DFT results

Task: estimate the DFT-LDA result for CaBe2Ge2 (100) [P4/nmm] (film 12.1 angstroms in thickness) (remark: doubtful: it includes the strain energy of another functional's geometry).
Answer: surface energy per unit area 1.14 J m-2

Task: estimate the SCC-DFTB (tight binding) result for the (001) surface of Ag [Fm-3m] (8.2 Å film).
Answer: surface energy per unit area 1.19 J m-2
In experiments on Ag (Fm-3m), the mean surface energy is 1.14 J/m².

Task: estimate the DFT-LDA result for Hg3S2Te [P3m1].
Answer: lattice constant a 4.253 Å, unit-cell edge length c 10.52 Å, crystallographic density Dx 7.997 g/cc, nearest-neighbor distance averaged over all atoms 2.558 Å and minimum nearest-neighbour distance 2.483 Å

Task: estimate the DFT (PBEsol) result for zinc-blende AlAs [F-43m].
Answer: V/N 22.9 Å3/atom
Experimentally, it has a volume of 22.67 Å³/atom (diffraction).

Task: estimate the r2SCAN meta-GGA result for a freestanding sheet of silicon phosphide [C2/m] (2L).
Answer: ionisation energy 5.57 eV

Q: What does MACE-MPA-0 (machine-learned potential) give for HfTiSn2S8 [C2/m]?
A: The polycrystalline shear wave velocity is 2.365 km s⁻¹ and the Debye temperature from elastic constants is 275.9 K.

Task: estimate the WC result for the (110) surface of Ti2PtAu [P4/mmm] (8.0 Å film).
Answer: work function φ 3.78 eV

Q: What does DFT (PBEsol) give for In6P3SbAs2 [P31m]?
A: The lattice constant a is 7.392 Å, the unit-cell edge length c is 7.027 Å, the crystallographic density Dx is 5.260 g/cc, the nearest-neighbor distance averaged over all atoms is 2.589 Å and the minimum nearest-neighbour distance is 2.555 Å.

Task: estimate the MACE-MPA-0 (machine-learned potential) result for WC-type tungsten mononitride (11-20) (film 7.2 angstroms in thickness).
Answer: surface energy per unit area 2.19 J m-2

Q: What does PBEsol+D3(BJ) give for a sheet of CdI2-type MgBr2 [P-3m1] (1 layer)?
A: The E_f is -1.81 eV atom⁻¹.

Task: estimate the DFT (PBEsol) result for SrHfSbBi (11-20) [R3m] (film 8.5 angstroms in thickness).
Answer: surface energy per unit area 0.78 J m-2

Task: estimate the r2SCAN meta-GGA result for Mg substituting for Al (site 2 of 4) in InGaAl2N4 [Cm] (1 in 8).
Answer: substitution energy E_sub 3.07 eV